We ran r²SCAN+rVV10 on β-ReCl4 (space group P2/c) and found that its formation energy is -0.90 eV per atom.
We ran r²SCANh on LaY2GaO6 (space group Cmc21) and found that its formation energy is -3.43 eV per atom.
We ran r²SCAN+U+rVV10 on RbCoCl3 (space group Pm-3m) and found that its maximum atomic magnetic moment μ_max is 2.64 μ_B, its spontaneous magnetization is 0.00 T and its energy gain of the FM state over the most stable alternative spin configuration is -84 meV per magnetic atom. Measurements on RbCoCl3 (P63/mmc) find an ordered moment of 3.19 μB (for Co, give or take 0.14, the moment's component along c, at 1.5 K, by neutron diffraction, on a powder).
We ran r²SCANh on FrInSe2 (space group C2/c) and found that its calculated minimum direct energy gap is 2.95 eV, its mass density is 5.20 g/cm³ and its decomposition energy (negative if stable) is -53 meV per atom.